crystal  space group  theory  remark  highest-frequency Γ mode without LO–TO splitting [cm^-1]  measured
Ge3N4 (trigermanium tetranitride)  I-43d  MACE-MPA-0 (machine-learned potential)  without LO-TO splitting  783  Ge3N4 (Fd-3m): highest zone-centre phonon 856 cm⁻¹ (powder, Raman spectroscopy)
FeRu2LaO6  R3  PET-OMat-S (machine-learned potential)  without LO-TO splitting  564  -